DFT results

Ga5AlAs6 in C222 by PBE → density 4.815 g/cm³, average nearest-neighbor distance ⟨dNN⟩ 2.485 Å, a 5.745 Å, b lattice parameter 17.24 Å, unit-cell edge length c 5.746 Å, mean distance d_avg of the 4 nearest atoms from the As site 2.488 Å
LaAlO3 in P3m1 by PBE → density 5.527 g/cm³, average nearest-neighbor distance ⟨dNN⟩ 2.123 Å, a 3.764 Å, unit-cell edge length c 15.71 Å, mean first-shell distance ⟨R⟩ for the Al site 2.094 Å; vs experiment: LaAlO3 (rhombohedral perovskite, R-3c): density = 6.51 g/cm³
Al2Bi3In in P6/mmm, hexagonal by PBEsol → density 8.260 g/cm³, average nearest-neighbor distance ⟨dNN⟩ 3.009 Å, a 5.541 Å, unit-cell edge length c 6.017 Å, mean distance d_avg of the 14 nearest atoms from the Al site 3.683 Å
Si2Sn in C2/m, monoclinic by r2SCAN → density 4.000 g/cm³, average nearest-neighbor distance ⟨dNN⟩ 2.446 Å, a 17.80 Å, b lattice parameter 4.026 Å, unit-cell edge length c 8.317 Å, conventional unit cell angle β 103.1 degrees
C7Si in P-43m, cubic, +2% biaxial strain in the (001) plane by PBE → density 3.260 g/cm³, average nearest-neighbor distance ⟨dNN⟩ 1.648 Å, min. Si–1NN distance 1.780 Å, distance from silicon to the furthest atom in its first coordination sphere 1.780 Å, relative change in the (001) interplanar spacing -0.811 %
Ti4InAlP2 in P-6m2 by PBE → density 4.660 g/cm³, average nearest-neighbor distance ⟨dNN⟩ 2.523 Å, a 3.389 Å, unit-cell edge length c 14.16 Å, mean distance d_avg of the 6 nearest atoms from the P site 2.393 Å
HfO9Sr3Zr2 in Cmmm, orthorhombic by r2SCAN → density 6.008 g/cm³, average nearest-neighbor distance ⟨dNN⟩ 2.226 Å, a 5.849 Å, b lattice parameter 17.55 Å, unit-cell edge length c 4.135 Å, mean distance d_avg of the 6 nearest atoms from the Zr site 2.074 Å
Bi2Ga3P in Imm2, orthorhombic by PBEsol → density 6.679 g/cm³, average nearest-neighbor distance ⟨dNN⟩ 2.489 Å, a 4.241 Å, b lattice parameter 12.77 Å, unit-cell edge length c 6.041 Å, mean distance d_avg of the 4 nearest atoms from the Bi site 2.719 Å
PbSi9 in I-4m2, tetragonal by PBEsol → density 3.534 g/cm³, average nearest-neighbor distance ⟨dNN⟩ 2.390 Å, a 3.928 Å, unit-cell edge length c 28.01 Å, mean distance d_avg of the 4 nearest atoms from the Pb site 2.593 Å
wurtzite GeSi by PBEsol → density 3.943 g/cm³, average nearest-neighbor distance ⟨dNN⟩ 2.393 Å, a 3.900 Å, unit-cell edge length c 6.441 Å, min. NN distance for Si 2.393 Å
Hf3Se8Zr in Immm, orthorhombic by PBE → density 6.576 g/cm³, average nearest-neighbor distance ⟨dNN⟩ 2.632 Å, a 7.659 Å, b lattice parameter 9.106 Å, unit-cell edge length c 9.112 Å, mean distance d_avg of the 3 nearest atoms from the Se site 2.672 Å
Ca2OS in P-4m2, tetragonal by rev-vdW-DF2 → density 3.054 g/cm³, average nearest-neighbor distance ⟨dNN⟩ 2.641 Å, a 4.585 Å, unit-cell edge length c 3.316 Å, mean distance d_avg of the 4 nearest atoms from the Ca site 2.641 Å
CuPb2S6W in I4/m, tetragonal by PBEsol → density 7.069 g/cm³, average nearest-neighbor distance ⟨dNN⟩ 2.455 Å, a 6.121 Å, unit-cell edge length c 10.71 Å, mean first-shell distance ⟨R⟩ for the S site 2.328 Å
KLaO6Zr2 in Amm2, orthorhombic by PBE → density 5.223 g/cm³, average nearest-neighbor distance ⟨dNN⟩ 2.195 Å, a 8.380 Å, b lattice parameter 5.855 Å, unit-cell edge length c 5.915 Å, mean first-shell distance ⟨R⟩ for the La site 2.491 Å
O2Si in Ima2, orthorhombic, +0.5% biaxial strain in the (001) plane by PBEsol → density 1.818 g/cm³, average nearest-neighbor distance ⟨dNN⟩ 1.627 Å, min. Si–1NN distance 1.621 Å, distance from silicon to the furthest atom in its first coordination sphere 1.635 Å, relative change in the (001) interplanar spacing 0.046 %; vs experiment: unstrained O2Si (phase not stated): density = 2.65 g/cm³ (crystalline)
In3La in Pm-3m, cubic by PBE → density 7.277 g/cm³, average nearest-neighbor distance ⟨dNN⟩ 3.391 Å, a 4.796 Å, mean distance d_avg of the 12 nearest atoms from the In site 3.391 Å; vs experiment: a = 4.739 Å